First-principles data

RbInO2 in R-3m, -1.5% uniaxial strain along [0001] by r2SCAN+rVV10 -> calculated lowest direct bandgap 2.965 eV
LaTeF in P63/mmc, No. 194 by HISS+SOC -> calculated lowest direct bandgap 1.623 eV
CsBrF in I4/mmm, No. 139 by DD-r2SCANH -> calculated lowest direct bandgap 5.854 eV
PbSn2SiO8 in Cmm2, No. 35 by hybrid DFT (HSE06) -> calculated lowest direct bandgap 2.134 eV
CoVSi in F-43m, No. 216, +2.4% biaxial strain in the (001) plane, other dimensions held by hybrid DFT (HSE06) -> calculated lowest direct bandgap 1.766 eV
ilmenite-type zinc metastannate, -1.5% biaxial strain in the (0001) plane by GLLB-SC -> calculated lowest direct bandgap 3.648 eV [measured: unstrained ZnSnO3 (R-3): optical gap = 3.7 eV (at an unstated temperature, by optical absorption)]
CsAcSeTe in R3m, -2.4% uniaxial strain along [0001] by DSH -> calculated lowest direct bandgap 3.757 eV
NH4I in Imm2, No. 44, on the lattice of NH4At by DFT-LDA -> calculated lowest direct bandgap 3.852 eV
SnCu2MgTeSe3 in Cm, No. 8 by r2SCAN+rVV10 -> calculated lowest direct bandgap 0.197 eV
lithium niobite in P63/mmc, No. 194, +1% uniaxial strain along [11-20] by MN12-SX -> calculated lowest direct bandgap 2.415 eV
PdK2Se2 in Immm, No. 71 by GW (G0W0@PBE) -> calculated lowest direct bandgap 2.556 eV
RuVSb in F-43m, No. 216, on the lattice of VFeSb by PBE0 -> calculated lowest direct bandgap 2.642 eV
ZnMg3O4 in Cmmm, No. 65, at 6 GPa by AM05 -> calculated lowest direct bandgap 3.563 eV
Sb4S3SeTe2 in R3m by HSE06+D3(BJ) -> calculated lowest direct bandgap 0.387 eV
CdMg5Te6 in P31m, No. 157 by hybrid DFT (HSE06) -> calculated lowest direct bandgap 2.946 eV
CdY2O4 in Cmcm by DFT-LDA -> calculated lowest direct bandgap 2.698 eV
CaRb2Cl2I2 in I4/mmm, No. 139, +2% biaxial strain in the (001) plane by DFT-LDA -> calculated lowest direct bandgap 3.965 eV
Al6N5As in P31m, No. 157 by HISS -> calculated lowest direct bandgap 4.740 eV
BaFCl in P4/nmm, No. 129 by QSGW -> calculated lowest direct bandgap 9.063 eV
NaAsS2 in R-3m, No. 166, on the lattice of NaAsSe2 by hybrid DFT (HSE06) -> calculated lowest direct bandgap 2.211 eV [measured: unstrained NaAsS2 (P21/c): band gap = 2.23 eV]
KPbSb in P63mc by DFT (r2SCAN) -> calculated lowest direct bandgap 0.773 eV
Zn5S2Se3 in Imm2, +1.2% uniaxial strain along [010] by DFT (r2SCAN) -> calculated lowest direct bandgap 2.051 eV [measured: ZnS0.4Se0.6 (alloy, F-43m): band gap = 2.83 eV (film, optical transmittance)]
ZnHg2CdS4 in Cm, No. 8, -1.5% uniaxial strain along [100], other dimensions held by GW (G0W0@HSE06) -> calculated lowest direct bandgap 1.549 eV
HgInAlTe4 in I-4 by hybrid DFT (HSE06) -> calculated lowest direct bandgap 1.507 eV, hole eff. mass (directional harmonic avg.) 0.254 m_e